Simulation summary

With optPBE-vdW, we obtain for monoclinic palladium diselenide [P21/c, monoclinic] (-1% biaxial strain in the (010) plane) an atomic volume of 23 A^3/atom. In the lab, unstrained PdSe2 (Pbca) shows a volume of 21.20 Å³/atom (diffraction).

Calculations on rhombohedral AlGaPbBr6 [R3, rhombohedral] (+1% uniaxial strain along [11-20]) with rev-vdW-DF2 yield an atomic volume of 34 A^3/atom.

Calculations on orthorhombic CoMo11 [Immm, orthorhombic] with PBEsol yield a magnetization M of 0.1 μB/atom.

Calculations on orthorhombic LiNaTa2O6 [Amm2, orthorhombic] with r2SCAN yield an atomic volume of 12 A^3/atom.

Calculations on cubic Lu6In2O [Fm-3m, cubic] (+2% biaxial strain in the (001) plane, other dimensions held) with PBEsol yield a computed band-gap energy of 0.0 eV.

With HSEsol, we obtain for cubic RhSn [Pm-3m, cubic] an average DOS within approximately ±0.2 eV of the Fermi level of 0.510 states/eV per atom and a mean Fermi speed of 6.981 10⁵ m/s.

Calculations on triclinic BeAg2SiTe3S [P1, triclinic] with HSE06 yield a computed band-gap energy of 2.1 eV.

With PBEsol+SOC, we obtain for orthorhombic FeGaZn [Pmmm, orthorhombic] a magnetization M of 0.3 μB/atom.

Calculations on Sr4Al5Cd [Amm2] with SevenNet-0 (machine-learned potential) (remark: doubtful: it relaxed to a cell whose proportions differ from the given one's by over 8%) yield a Voigt–Reuss–Hill shear modulus of 11.29 GPa, a VRH Young's modulus of 30.31 GPa, a Poisson's ratio (Hill) of 0.342, a polycrystalline longitudinal elastic wave velocity v_l of 3.846 km s⁻¹, a S-wave velocity of the polycrystalline material of 1.883 km s⁻¹ and a Debye temperature derived from elastic moduli of 200.1 K.

With PBEsol, we obtain for hexagonal BaRh3Cu2 [P6/mmm, hexagonal] a heat of formation of 0.0 eV atom⁻¹.

Calculations on tetragonal CoNi2Cd [P4/mmm, tetragonal] with PBEsol+DMFT yield a largest local d moment surviving at long times in the paramagnet of 1.367 Bohr magnetons, a max. instantaneous d moment of 1.769 Bohr magnetons and a mass enhancement factor of 3.633.

Calculations on InAl3N2As2 [Cm] with LDA yield an average DOS within approximately ±0.2 eV of the Fermi level of 0.062 states/eV per atom.

Calculations on monoclinic Rh2BiAsS2 [P21, monoclinic] with PBEsol+U yield a computed band-gap energy of 0.5 eV.

Calculations on hexagonal SnSiN2 [P-6m2, hexagonal] with rev-vdW-DF2 yield a computed band-gap energy of 0.0 eV.

With PBEsol, we obtain for monoclinic Ag3In5 [Cm, monoclinic] an atomic volume of 22 A^3/atom.

Calculations on tetragonal SrSb4O6Br2 [I4/mmm, tetragonal] (-1.5% biaxial strain in the (001) plane) with HSE06+D3 yield a lattice strain perpendicular to the (001) planes of 2.570 %.